## Sb2O3 (P63, no. 173)
PBE results
ΔEf: -1.3 eV per atom
experiment: Sb2O3 (II, octahedral, Fd-3m): formation enthalpy -166.6 kcal/mol (298 K)

## tongbaite (Cr3C2)
r²SCAN results
bulk elastic modulus: 233 GPa
experiment: bulk modulus 319 GPa (polycrystal, ultrasonic interferometry)

## Ruddlesden–Popper Sr4Ti3O10
PBE results
ρ: 4.95 g cm⁻³
energy relative to the most stable decomposition products: 0 meV/atom
atomisation energy per atom: 6.25 eV per atom

## TlLuSe2 (R-3m, no. 166)
HSE06+D3 results
calculated smallest direct band-gap energy Eg,dir: 2.46 eV
ρ: 8.36 g cm⁻³
energy relative to the most stable decomposition products: -81 meV/atom